Computed values

crystal; symmetry; system; theory; remark; result; experimental value
ZnSiN2; P3m1; -; DFT (PBE); without LO-TO splitting; highest phonon wavenumber at q = 0 (without LO–TO splitting) 986 cm-1; -
RuIrCo; Imm2; -; PET-OMat-S (machine-learned potential); -; V/N 13.0 Å^3/atom; -
Ba₃HfTi₂O₉; P3̄m1; -; hybrid DFT (HSE06); -; calculated minimum vertical band gap 3.703 eV; -
AlAs (aluminum arsenide); -; -0.5% biaxial strain in the (001) plane; DFT (PBE); without LO-TO splitting; highest phonon wavenumber at q = 0 (without LO–TO splitting) 349 cm-1; unstrained AlAs (zinc blende, F-43m): highest zone-centre phonon = 363 cm⁻¹ (Raman)
Ga7N3As3Bi; R3m; -; DFT (PBE); -; "density ρ 5.927 g cm⁻³; nearest-neighbor distance averaged over all atoms 2.189 Å; cell parameter a 3.559 Å; unit cell dimension c 73.86 Å; mean Bi-site bond distance (CN = 4) 3.357 Å"; -
YGaAlN₃; Cm; +1.5% uniaxial strain along [001], other dimensions held; PET-MAD-S 1.6+D3(BJ) (machine-learned potential); -; "strain energy per atom 2.433 meV atom⁻¹; tension-positive uniaxial stress 4.012 GPa"; -
Nb₃MoS₈; Cm; +1.2% biaxial strain in the (100) plane; PBE+D3(BJ); -; "cell parameter a 11.83 Å; unit-cell parameter b 3.303 Å; unit cell dimension c 11.45 Å; density ρ 4.743 g cm⁻³; nearest-neighbor distance averaged over all atoms 2.443 Å; distance from niobium to the closest atom in its first coordination shell 2.421 Å"; -
Ca₃ZnO₄; P6̄m2; -; DFT (PBE); without LO-TO splitting; highest phonon wavenumber at q = 0 (without LO–TO splitting) 576 cm-1; -